| compound | symmetry | case | method | remark | result | experiment |
|---|---|---|---|---|---|---|
| TaW2 | Fmmm | - | LAK | - | electronic density of states near the Fermi level (within about 0.2 eV) 0.467 states/eV per atom; mean Fermi speed 6.928 10⁵ m/s | - |
| Co3Ni2Si10 | C2/m | - | PBEsol | - | minimum first-shell coordination distance d_min of Co 2.290 Å; maximum first-shell Co–neighbour separation r_max 2.305 Å | - |
| TaWC | P3m1 | - | PBEsol | - | electronic density of states near the Fermi level (within about 0.2 eV) 0.327 states/eV per atom; mean Fermi speed 6.724 10⁵ m/s; G_Hill 172.0 GPa; isotropic Young's modulus in the Voigt–Reuss–Hill (VRH) scheme 433.4 GPa; elastic stiffness c11 544.5 GPa; elastic stiffness c12 147.6 GPa | - |
| rhombohedral BaTiO3 | R3m | -3% [0001] uniaxial strain | PBEsol | - | a-axis length 5.673 Å; lattice constant c 6.736 Å; mass density 6.186 g/cm³; ⟨dNN⟩ 2.066 Å; minimum first-shell coordination distance d_min of O 1.899 Å; maximum first-shell O–neighbour separation r_max 1.899 Å | unstrained BaTiO3 (R3m): a = 5.656, c = 6.953 Å (diffraction); unstrained BaTiO3 (perovskite, P4mm): density 6.02 g/cm³ |
| ordered Hf0.25Zr0.25Ti0.5Si | Pm | - | LDA | - | electronic density of states near the Fermi level (within about 0.2 eV) 0.283 states/eV per atom | - |
| Na4Au2SbAs | Amm2 | -0.75% biaxial strain in the (100) plane | PBE | - | calculated smallest valence-to-conduction band gap at the same k-point 0.317 eV | - |
| ordered GaAs0.8Sb0.2 | R3m | - | r2SCAN+rVV10 | - | calculated VBM–CBM gap 0.0 eV | - |
| Gd2HfO5 | Cmcm | - | PBE+U | - | heat of formation -3.9 eV atom⁻¹ | - |
| AlN | P6_3/mmc | - | GW (G0W0 from PBE) | - | calculated VBM–CBM gap 3.1 eV | AlN (hexagonal, P63mc): band gap 6.0 eV |
| IrPtSi2 | P2_1/m | under biaxial strain of -1.5% in the (001) plane | revTPSS | - | electronic density of states near the Fermi level (within about 0.2 eV) 0.130 states/eV per atom | - |
| Mg2ZnO3 | P-3m1 | +0.8% [0001] uniaxial strain | GW (G0W0 from PBE) | - | calculated VBM–CBM gap 5.1 eV | - |
| SrZn2Ge2 | I4/mmm | at 1.5 GPa | BLYP | - | electronic density of states near the Fermi level (within about 0.2 eV) 0.243 states/eV per atom | - |
| SrBiO3 | P2_1/c | under biaxial strain of +4.5% in the (001) plane | r²SCAN | - | volume 17 Å³/atom | unstrained SrBiO3 (P21/c): volume 15.38 Å³/atom (diffraction) |
| YSc4InN6 | Cm | -1.5% [010] uniaxial strain | PBEsol | - | harmonic average of the effective mass of holes over crystal directions 0.374 m₀; strain-induced change in total energy 2.833 meV per atom; uniaxial tensile stress (negative in compression) -5.010 GPa | - |
| Sr2MnGa3O8 | P2_1 | - | PBE+U | - | maximum spin magnetic moment on a single atom 3.790 μ_B | - |
| CoNiCuIn | F-43m | - | MACE-MPA-0 (machine-learned potential) | - | elastic stiffness c11 133.2 GPa; elastic stiffness c12 146.9 GPa; elastic stiffness c44 62.69 GPa | - |
| ordered CdSe0.5Te0.5 | R3m | biaxially strained by +2% in the (0001) plane, cell otherwise fixed | bond-order (force field) | - | lowest q = 0 optical phonon frequency ν_opt (minus sign if imaginary) 56.87 cm⁻¹ | - |
| AgInS2 | Fdd2 | - | r2SCANh | - | calculated VBM–CBM gap 1.4 eV | AgInS2 (phase not stated): band gap 1.87 eV (approximate) |
| L10 AuAg | - | +3% axial strain along [100] at fixed cross-section | SCAN | - | electronic density of states near the Fermi level (within about 0.2 eV) 0.280 states/eV per atom; mean Fermi speed 12.66 10⁵ m/s | - |
| ordered Ge1.5Si1.5P4 | C2 | - | PET-MAD-S 1.6 (machine-learned potential) | - | volume 19 Å³/atom | - |
| Ba2ZrSnO6 | P4/mmm | +0.5% [100] uniaxial strain | r²SCAN | - | calculated VBM–CBM gap 3.0 eV | unstrained BaZr0.5Sn0.5O3 (alloy, Pm-3m): band gap 4.2 eV (UV-vis diffuse reflectance at room temperature) |
| SrV2O6 | Fm-3m | - | PET-MAD-S 1.6+D3(BJ) (machine-learned potential) | - | volume 11 Å³/atom | SrV2O6 (Pnma): volume 12.49 Å³/atom (diffraction) |
| SnGe5Te3Se3 | - | 2D slab | PBE+SOC | doubtful | ionization potential 4.2 eV | - |
| Zn3TlPAs2 | P-6m2 | - | r²SCAN | - | volume 22 Å³/atom | - |
| LiCrTiO4 | Imma | biaxially strained by +2.4% in the (010) plane, cell otherwise fixed | MACE-MPA-0 (machine-learned potential) | - | strain-induced change in total energy 8.989 meV per atom; mean in-plane normal stress in the tension-positive convention 5.436 GPa | - |
| PbGe7 | P3m1 | +2% [0001] uniaxial strain | r2SCAN+SOC | - | electronic density of states near the Fermi level (within about 0.2 eV) 0.135 states/eV per atom | - |
| TaCrC2 | P4/mmm | - | r²SCAN | - | volume 10 Å³/atom | - |
| NaCl-type YSe | - | - | PBE | - | elastic stiffness c44 12.67 GPa; ν_VRH 0.330; polycrystalline longitudinal sound velocity 4.532 km s⁻¹; transverse elastic wave velocity in the polycrystal 2.283 km s⁻¹; θD from elastic constants 264.2 K | - |
| ordered Sn0.5Ge0.5 | I-4m2 | - | WC | - | electronic density of states near the Fermi level (within about 0.2 eV) 0.122 states/eV per atom | - |
| ordered Hf0.75Ti0.25S2 | - | 2D slab, under an in-plane biaxial strain of +1% | HSE06+D3(BJ) | - | electron affinity χ 5.3 eV | - |
| GdAgGe | P-62m | under biaxial strain of -0.8% in the (0001) plane | PBEsol | - | volume 20 Å³/atom | unstrained GdAgGe (P-62m): volume 20.92 Å³/atom (diffraction) |
| Mg2TiGeS6 | R3 | - | MACE-MPA-0 (machine-learned potential) | - | volume 20 Å³/atom | - |